{"formula": "MoReS2Se2", "sg": "P-6m2", "case": "-0.5% biaxial strain in the (0001) plane", "xc": "PBE+D3(BJ)", "near-Fermi-level density of states (DOS, window half-width ≈ 0.2 eV) [states/eV per atom]": 0.363, "E_strain [meV/atom]": 0.512, "average in-plane normal stress (+ tensile, − compressive) [GPa]": -0.912}
{"formula": "TiSiO4", "sg": "P21", "case": "on the lattice of SiGeO4", "xc": "DFT (PBEsol)", "conduction-band effective mass [m_0]": 4.63}
{"formula": "L10 NiFe", "case": "+1.5% uniaxial strain along [001], other dimensions held", "experiment": "unstrained NiFe (alloy, Fm-3m): saturation moment per atom 1.64 μB (magnetic induction)", "xc": "LAK", "magnetization M [μB per atom]": 1.81}
{"formula": "Bi2OSeTe", "sg": "R3m", "xc": "PBE+D3", "remark": "doubtful: it includes the strain energy of another functional's geometry", "ΔHf [eV atom⁻¹]": -0.46}
{"formula": "T′-phase Pr2CuO4", "case": "at 10 GPa", "experiment": "Pr2CuO4 (tetragonal, I4/mmm) at ambient pressure: a = 3.95, c = 12.17 Å", "xc": "DFT (PBE)", "a-axis length [Å]": 3.904, "lattice constant c [Å]": 11.57, "calculated density [g/cm3]": 7.707, "average nearest-neighbour interatomic distance [Å]": 2.152, "d_min(Pr–first shell) [Å]": 2.303, "d_max from Pr to its first coordination shell [Å]": 2.570}
{"formula": "monoclinic Mo4SSe7", "sg": "Cm, No. 8", "xc": "DFT-LDA", "calculated minimum direct band gap [eV]": 1.101}
{"formula": "orthorhombic Ag5PS4Cl2", "sg": "Amm2, No. 38", "xc": "r2SCAN meta-GGA", "remark": "doubtful: it includes the strain energy of another functional's geometry", "ΔHf [eV atom⁻¹]": -0.40}
{"formula": "cubic Ba4NiZn", "sg": "F-43m, No. 216", "xc": "DFT (PBE)", "volume [Å^3/atom]": 38.3}
{"formula": "Au2AgSn3", "sg": "R-3c", "xc": "SevenNet-0 (machine-learned potential)", "remark": "without LO-TO splitting", "ω_max(Γ) [cm-1]": 129}
{"formula": "monoclinic CuZn3O4", "sg": "Pm, No. 6", "xc": "DFT (PBE)", "calculated density [g/cm3]": 5.469, "average nearest-neighbour interatomic distance [Å]": 1.979, "a-axis length [Å]": 5.331, "unit cell dimension b [Å]": 3.245, "lattice constant c [Å]": 5.681, "angle β between the conventional lattice vectors a and c [deg]": 90.29}
{"formula": "tetragonal BaFe2As2", "sg": "I4/mmm, No. 139", "case": "-1.5% biaxial strain in the (110) plane", "xc": "DFT (PBE)", "remark": "doubtful", "strain perpendicular to the (110) plane [%]": 0.936}
{"formula": "monoclinic HfTiO4", "sg": "Cm, No. 8", "xc": "PW91", "remark": "doubtful", "conduction-band effective mass [m_0]": 6.26}
{"formula": "tetragonal Na5Cd2As3", "sg": "I4/mmm, No. 139", "xc": "r2SCAN meta-GGA", "ΔHf [eV atom⁻¹]": -0.47}
{"formula": "orthorhombic HfCrN", "sg": "Cmmm, No. 65", "case": "+1.12% shear strain between [100] and [001]", "xc": "PET-OMat-S (machine-learned potential)", "E_strain [meV/atom]": 0.425, "shear stress τ [GPa]": 0.994}
{"formula": "β-Si3N4", "sg": "P6_3/m, No. 176", "case": "started as P63", "xc": "PBE+D3(BJ)", "energy per atom referenced to the I-43d structure [meV/atom]": -58.03}
{"formula": "rhombohedral K3NaFeCl6", "sg": "R-3m, No. 166", "xc": "DFT (PBEsol)", "magnetization M [μB per atom]": 0.36}
{"formula": "orthorhombic W2C", "xc": "DFT (PBEsol)", "remark": "without LO-TO splitting", "ω_max(Γ) [cm-1]": 752}
{"formula": "monoclinic YLuTa2O8", "sg": "C2, No. 5", "case": "+2.4% biaxial strain in the (001) plane", "xc": "r2SCAN meta-GGA", "calculated band gap Eg [eV]": 4.67}
{"formula": "tetragonal MgGeO2", "sg": "P4mm, No. 99", "xc": "rev-vdW-DF2", "remark": "doubtful", "orientationally averaged effective hole mass (harmonic average) [m_0]": 1.669}
{"formula": "monoclinic WMoO4", "sg": "Cm, No. 8", "case": "at 1 GPa", "xc": "HSE06@PBE", "calculated minimum direct band gap [eV]": 2.129}
{"formula": "tetragonal BaCaSn2O6", "sg": "P4/mmm, No. 123", "case": "on the lattice of BaPbSn2O6", "xc": "revTPSS", "conduction-band effective mass [m_0]": 0.18}
{"formula": "tetragonal CeVO4", "sg": "I4_1/amd, No. 141", "case": "+1.6% biaxial strain in the (100) plane", "xc": "r2SCAN meta-GGA", "magnetization M [μB per atom]": 0.17}
{"formula": "orthorhombic CaSnTi2O6", "sg": "Pmm2, No. 25", "xc": "r²SCAN+rVV10", "remark": "doubtful", "conduction-band effective mass [m_0]": 1.13}
{"formula": "cubic CdSc2O4", "sg": "Fd-3m, No. 227", "case": "on the lattice of CdGa2O4", "xc": "DFT (PBEsol)", "remark": "without LO-TO splitting", "ω_max(Γ) [cm-1]": 734}
{"formula": "YNbSe4", "sg": "P-4m2", "xc": "DFT (PBEsol)", "volume [Å^3/atom]": 23.6}
{"formula": "Ga2NSb", "sg": "P3m1", "xc": "DFT-LDA", "⟨vF⟩ [10⁵ m/s]": 4.900}
{"formula": "Ge3SiO8", "sg": "Cmmm", "case": "+1.5% biaxial strain in the (001) plane", "xc": "HSE06@PBE", "calculated band gap Eg [eV]": 4.11}
{"formula": "trigonal InGa3N4", "sg": "P3m1, No. 156", "xc": "PET-MAD-S 1.6 (machine-learned potential)", "ΔHf [eV atom⁻¹]": -0.48}
{"formula": "rhombohedral Al2O3", "sg": "R3m, No. 160", "experiment": "Al2O3 (R-3c): electronic permittivity 3.1 (single crystal, 300 K); Al2O3 (phase not stated): size of the birefringence 0.008; Al2O3 (sapphire, R-3c): refractive index 1.76 (birefringent)", "xc": "DFT (PBEsol)", "lowest zone-center optical phonon frequency (negative if imaginary) [cm-1]": 225.7, "mean electronic dielectric constant ε∞": 3.293, "n_avg (long-wavelength limit, mean over directions)": 1.815, "optical anisotropy Δn (ne − no)": -0.037}
{"formula": "NaCl-type BaSe", "case": "at 0.5 GPa", "experiment": "BaSe (Fm-3m) at ambient pressure: highest zone-centre phonon 100 cm⁻¹ (infrared reflection TO mode)", "xc": "r2SCAN meta-GGA", "remark": "without LO-TO splitting", "ω_max(Γ) [cm-1]": 111}
{"formula": "ThGe2", "sg": "I41/amd", "xc": "r2SCAN meta-GGA", "calculated band gap Eg [eV]": 0.00}
{"formula": "monoclinic GeSi3O8", "sg": "C2, No. 5", "case": "-1% uniaxial strain along [001]", "xc": "DFT (PBEsol)", "E_strain [meV/atom]": 0.389, "applied uniaxial stress (σ > 0 for tension) [GPa]": -0.406}